K2BaMnV2O8 (P-3m1): theory against experiment

Volume. Calculations give 14.42 Å³/atom with DFT-PBEsol, 15.61 Å³/atom with MACE-MPA-0 (machine-learned potential), 14.84 Å³/atom with r2SCAN+U, 15.64 Å³/atom with PET-OMat-S (machine-learned potential), 14.93 Å³/atom with DFT-HSE06 and 14.76 Å³/atom with DFT-r2SCAN. Experiment gives 15.02 Å³/atom (293 K, diffraction).

Lattice constant c. Calculations give 7.353 Å with DFT-r2SCAN and 7.372 Å with DFT-HSE06. In the lab it is 7.386 Å (293 K, diffraction).

Lattice constant a. Calculations give 5.691 Å with DFT-r2SCAN and 5.721 Å with DFT-HSE06. Experiment gives 5.734 Å (293 K, diffraction).